First-principles data

copper aluminium ditelluride (No. 33) / r2SCAN / crystallographic density Dx 5.24 g/cm³ / signed distance to the hull of all other phases (positive above) 8 meV per atom / cohesive energy per atom 3.42 eV per atom; vs observed: CuAlTe2 (chalcopyrite, I-42d): density 5.5 g/cm³
Co3PdF12 (No. 2) / r²SCAN+U / crystallographic density Dx 4.41 g/cm³ / signed distance to the hull of all other phases (positive above) 5 meV per atom
Rb4Na2Pd3H6 (No. 139) / r2SCAN / crystallographic density Dx 3.82 g/cm³ / signed distance to the hull of all other phases (positive above) 44 meV per atom / cohesive energy per atom 2.35 eV per atom
Sr3Tm4O9 (No. 146) / HSE06 (remark: 4f levels left out) / theoretical band gap 5.21 eV
SrCu2Pb2 (No. 129) / r2SCAN / crystallographic density Dx 8.77 g/cm³ / signed distance to the hull of all other phases (positive above) 116 meV per atom / cohesive energy per atom 3.25 eV per atom / N(EF) 0.41 per eV per atom
KTl2ScF6 (No. 225) / HSE06 / theoretical band gap 6.02 eV
MgCu2 (P6/mmm) / r2SCAN / ΔEf 0.00 eV per atom; vs observed: MgCu2 (MgCu2 type (C15), Fd-3m): formation enthalpy -33.9 kJ/mol (298 K)
U2Ru5B4 (Pbam) / r2SCAN / ΔEf -0.36 eV per atom
TaNF (No. 129) / r2SCAN / crystallographic density Dx 9.37 g/cm³ / signed distance to the hull of all other phases (positive above) 168 meV per atom / cohesive energy per atom 6.55 eV per atom / N(EF) 0.20 per eV per atom
CsYZnTe2S (No. 63) / r2SCAN / magnetic moment per atom 0.00 μ_B/atom
Ba2Lu2O5 (No. 55) / r2SCAN / ε∞ (r2SCAN) 3.91
samarium metaborate (No. 5) / r2SCAN (remark: 4f levels left out) / theoretical band gap 5.78 eV
KTlRuF6 (No. 119) / r2SCAN / largest local moment 1.15 μB / magnetization 0.00 T
Ca2MnOsO6 (P21/c) / r2SCAN / crystallographic density Dx 6.16 g/cm³ / signed distance to the hull of all other phases (positive above) 16 meV per atom / cohesive energy per atom 5.58 eV per atom
beta-cadmium metaphosphate / r2SCAN / volume 13.0 Å³/atom; vs observed: CdP2O6 (C2/c): volume 13.41 Å³/atom (296 K, diffraction)
Na2LiSiH7 (No. 12) / r2SCAN / theoretical min. direct gap 3.73 eV
cubic Laves phase ScCo2 / r2SCAN / magnetic moment per atom 0.70 μ_B/atom
Mg4PdPt (No. 140) / PBE / volume 19.6 Å³/atom
Fe8P (R-3) / PBE / magnetic moment per atom 1.95 μ_B/atom
Ca7Fe2O10 (No. 2) / r²SCAN+U / magnetic moment per atom 0.00 μ_B/atom
post-aragonite strontium carbonate (No. 59) / r²SCAN+rVV10 / crystallographic density Dx 4.31 g/cm³ / cohesive energy per atom 6.07 eV per atom; vs observed: SrCO3 (orthorhombic, Pnma): density 3.785 g/cm³
Rb2(N3)I (P4/mbm) / r²SCAN+rVV10 / crystallographic density Dx 3.68 g/cm³ / signed distance to the hull of all other phases (positive above) -12 meV per atom / cohesive energy per atom 3.66 eV per atom
CuMn2Cr2Se6 (No. 148) / r2SCAN / magnetic moment per atom 1.36 μ_B/atom
Ag2PbGeSe4 (No. 23) / r²SCAN+rVV10 / ΔEf -0.32 eV per atom
Ruddlesden–Popper Na2Eu2Ti3O10 / the Hubbard-I limit (on PBEsol, with multiplets scaled to measurement) / ECT (VB → 4f) 2.1 eV / Ln valence from DFT+Hubbard-I 3
aluminium oxide hydroxide (No. 160), NM calculation / r²SCAN+rVV10 / crystallographic density Dx 3.19 g/cm³ / cohesive energy per atom 5.47 eV per atom; vs observed: AlO(OH) (orthorhombic): density 3.44 g/cm³
aluminium metaborate (No. 20) / PBE / volume 13.7 Å³/atom
Zr3Ni4As4 (No. 121) / r2SCAN / magnetic moment per atom 0.00 μ_B/atom
AgAsSe2 (No. 166) / HSE06 / theoretical min. direct gap 1.25 eV; vs observed: AgAsSe2 (rocksalt (B1), Fm-3m): band gap 0.9 eV
Mn3GeTe2 (No. 166) / r2SCAN / volume 21.6 Å³/atom
LuYCl6 (No. 146) / DD-r²SCANH with spin-orbit coupling / theoretical band gap 8.44 eV
NiVCl6 (No. 148) / r²SCAN+rVV10 / volume 20.0 Å³/atom